DFT results

We ran PET-OMAD-S (machine-learned potential) on AuIn2 (Fm-3m) (remark: without LO-TO splitting) and found that its highest-frequency Γ mode without LO–TO splitting is 116 1/cm.

When ordered In₀.₅Sc₀.₅N (P3m1) is calculated with DFT-PBE (remark: without LO-TO splitting), the highest-frequency Γ mode without LO–TO splitting is 549 1/cm.

We ran vdW-DF-C09 on CdAg₂S₂ (P3̄m1) (remark: without LO-TO splitting) and found that its highest-frequency Γ mode without LO–TO splitting is 264 1/cm.

When L12 TiPd₃ (on the lattice of TiZn3) is calculated with DFT-r2SCAN (remark: without LO-TO splitting), the highest-frequency Γ mode without LO–TO splitting is 221 1/cm.

We ran DFT-PBEsol on vacancy-ordered double perovskite Cs₂TeI₆ (+1.6% biaxial strain in the (001) plane) (remark: without LO-TO splitting) and found that its highest-frequency Γ mode without LO–TO splitting is 162 1/cm.

When LiBiSe₂ (R3̄m) is calculated with DFT-PBEsol (remark: without LO-TO splitting), the highest-frequency Γ mode without LO–TO splitting is 230 1/cm.

We ran DFT (LDA) on InAl₂P₂As (I4̄m2) (remark: without LO-TO splitting) and found that its highest-frequency Γ mode without LO–TO splitting is 424 1/cm.

When HfTaTi₂N₄ (I4̄m2) is calculated with DFT-PBEsol (remark: without LO-TO splitting), the highest-frequency Γ mode without LO–TO splitting is 593 1/cm.

We ran PET-OMAD-S (machine-learned potential) on antifluorite Be₂B (remark: without LO-TO splitting) and found that its highest-frequency Γ mode without LO–TO splitting is 708 1/cm.

We ran DFT-PBEsol on Sc₃SnC (Pm3̄m) (remark: without LO-TO splitting) and found that its highest-frequency Γ mode without LO–TO splitting is 517 1/cm.

We ran DFT-PBEsol on La₂Se₃ (P3̄m1) (remark: without LO-TO splitting) and found that its highest-frequency Γ mode without LO–TO splitting is 175 1/cm.

We ran PET-OMAD-S (machine-learned potential) on TaSiAs (P4/nmm) (remark: without LO-TO splitting) and found that its highest-frequency Γ mode without LO–TO splitting is 417 1/cm. When TaSiAs (P4/nmm) is measured, the highest zone-centre phonon is 420 cm⁻¹ (nanostructure, Raman).

We ran DFT-PBEsol on HfNbB₂ (R3̄m) (remark: without LO-TO splitting) and found that its highest-frequency Γ mode without LO–TO splitting is 622 1/cm.

We ran DFT-PBEsol on ScAlN2 (P-4m2) (remark: without LO-TO splitting) and found that its highest-frequency Γ mode without LO–TO splitting is 653 1/cm.

We ran PET-MAD-S 1.6 (machine-learned potential) on Ta₂TiCN₂ (P6̄m2) (remark: without LO-TO splitting) and found that its highest-frequency Γ mode without LO–TO splitting is 616 1/cm.

When TaNbN (P4/nmm) is calculated with DFT-PBEsol (remark: without LO-TO splitting), the highest-frequency Γ mode without LO–TO splitting is 592 1/cm.